DFT results

r2SCAN predicts that ZrCoNiZn [No. 216] (+1% strain along the [111] axis, no transverse cell relaxation) (remark: without LO-TO splitting) has a highest-frequency Γ mode without LO–TO splitting of 232 cm^-1.

HSE06+D3(BJ) gives ordered Zr₀.₅Ti₀.₅Te₂ [No. 10] (-2% uniaxial deformation along [001]) (remark: without LO-TO splitting) a highest-frequency Γ mode without LO–TO splitting of 286 cm^-1.

r²SCAN+D3(BJ)-ATM predicts that SiS2 [P3221] (at 1.5 GPa) (remark: without LO-TO splitting) has a highest-frequency Γ mode without LO–TO splitting of 558 cm^-1. Measurements on SiS2 (bulk chain structure of edge-sharing tetrahedra, Ibam) at ambient pressure find a highest zone-centre phonon of 630 cm⁻¹ (Raman).

PBEsol predicts that B3AlP3As [Amm2] (at 1.5 GPa) (remark: without LO-TO splitting) has a highest-frequency Γ mode without LO–TO splitting of 697 cm^-1.

PBEsol gives Sr2GeO4 [I4/mmm] (remark: without LO-TO splitting) a highest-frequency Γ mode without LO–TO splitting of 605 cm^-1.

LDA gives CoTe₅ [No. 10] (remark: without LO-TO splitting) a highest-frequency Γ mode without LO–TO splitting of 238 cm^-1.

PET-OMat-S (machine-learned potential) gives Cr₃Si [No. 223] (biaxially strained by -1.2% in the (001) plane) (remark: without LO-TO splitting) a highest-frequency Γ mode without LO–TO splitting of 436 cm^-1.

LDA gives Rb2CaMgBi2 [P-4m2] (remark: without LO-TO splitting) a highest-frequency Γ mode without LO–TO splitting of 215 cm^-1.

r2SCAN predicts that ordered Ga₀.₄Al₀.₆P [No. 8] (remark: without LO-TO splitting) has a highest-frequency Γ mode without LO–TO splitting of 448 cm^-1.

HSE06 predicts that CuAl [No. 221] (biaxially strained by +2.4% in the (001) plane) (remark: without LO-TO splitting) has a highest-frequency Γ mode without LO–TO splitting of 242 cm^-1.

optB88-vdW gives ZrSn₃SSe₇ [No. 156] (remark: without LO-TO splitting) a highest-frequency Γ mode without LO–TO splitting of 291 cm^-1.

LDA predicts that MnAlSi [No. 107] (remark: without LO-TO splitting) has a highest-frequency Γ mode without LO–TO splitting of 510 cm^-1.

PBEsol predicts that ordered Nb₀.₅Ta₀.₅Al₃ [No. 12] (remark: without LO-TO splitting) has a highest-frequency Γ mode without LO–TO splitting of 370 cm^-1.

r²SCAN+D3(BJ) gives Ca₃Sb₂S₄Te₂ [No. 166] (biaxially strained by -0.75% in the (0001) plane) (remark: without LO-TO splitting) a highest-frequency Γ mode without LO–TO splitting of 324 cm^-1.

PBEsol predicts that Cr₃Mo₂WB₆ [No. 5] (same cell size and shape as Ta₃Mo₂WB₆) (remark: without LO-TO splitting) has a highest-frequency Γ mode without LO–TO splitting of 658 cm^-1.

HSE06 predicts that Rh₂CuAl [No. 225] (remark: without LO-TO splitting) has a highest-frequency Γ mode without LO–TO splitting of 301 cm^-1.

PBEsol predicts that LiIrO₂ [No. 164] (remark: without LO-TO splitting) has a highest-frequency Γ mode without LO–TO splitting of 528 cm^-1.

SOGGA predicts that TiZn₂Si [No. 123] (remark: without LO-TO splitting) has a highest-frequency Γ mode without LO–TO splitting of 352 cm^-1.

PET-OMat-S (machine-learned potential) gives Mn₃Pt₂ [No. 123] (+2% uniaxial deformation along [100]) (remark: not the ground state; without LO-TO splitting) a highest-frequency Γ mode without LO–TO splitting of 253 cm^-1.

PET-MAD-S 1.6 (machine-learned potential) gives HfZrCTe [P63mc] (remark: without LO-TO splitting) a highest-frequency Γ mode without LO–TO splitting of 531 cm^-1.

PET-OMat-S (machine-learned potential) predicts that wolframite-type NiMoO4 [P2/c] (-2.4% uniaxial strain along [100]) (remark: not the ground state; without LO-TO splitting) has a highest-frequency Γ mode without LO–TO splitting of 813 cm^-1. In the lab, unstrained NiMoO4 (P2/c) shows a highest zone-centre phonon of 852 cm⁻¹ (polycrystal, 295 K, Raman spectroscopy).

Stillinger-Weber (force field) gives Hg₂ZnSeTe₂ [No. 44] (pressurized to 4.5 GPa) (remark: without LO-TO splitting) a highest-frequency Γ mode without LO–TO splitting of 315 cm^-1.

r2SCAN gives Cs₂Rb₂BeAsP [No. 160] (biaxially strained by +1.5% in the (0001) plane) (remark: without LO-TO splitting) a highest-frequency Γ mode without LO–TO splitting of 825 cm^-1.

HISS+SOC predicts that chalcopyrite MgGeP₂ (biaxially strained by -1% in the (100) plane) (remark: without LO-TO splitting) has a highest-frequency Γ mode without LO–TO splitting of 412 cm^-1.

r2SCAN gives CaMg₃Se₄ [No. 8] (remark: without LO-TO splitting) a highest-frequency Γ mode without LO–TO splitting of 303 cm^-1.

r2SCAN predicts that SrTiSi₂O₇ [No. 63] (+0.75% uniaxial deformation along [001]) (remark: without LO-TO splitting) has a highest-frequency Γ mode without LO–TO splitting of 1250 cm^-1.

HSE06 predicts that Rb2InBiI6 [R3] (at 3 GPa) (remark: without LO-TO splitting) has a highest-frequency Γ mode without LO–TO splitting of 131 cm^-1.

r2SCAN predicts that CoCN₂ [No. 194] (biaxially strained by -1% in the (0001) plane) (remark: without LO-TO splitting) has a highest-frequency Γ mode without LO–TO splitting of 1990 cm^-1.

SevenNet-l3i5 (machine-learned potential) gives Y2InO [R-3m] (remark: without LO-TO splitting) a highest-frequency Γ mode without LO–TO splitting of 243 cm^-1.

PBEsol gives Ti₆AgGe [No. 187] (remark: without LO-TO splitting) a highest-frequency Γ mode without LO–TO splitting of 292 cm^-1.

PBEsol predicts that CuPO2 [I-42d] (remark: without LO-TO splitting) has a highest-frequency Γ mode without LO–TO splitting of 401 cm^-1.

PBEsol gives GaAl₃PSb₃ [No. 6] (remark: without LO-TO splitting) a highest-frequency Γ mode without LO–TO splitting of 388 cm^-1.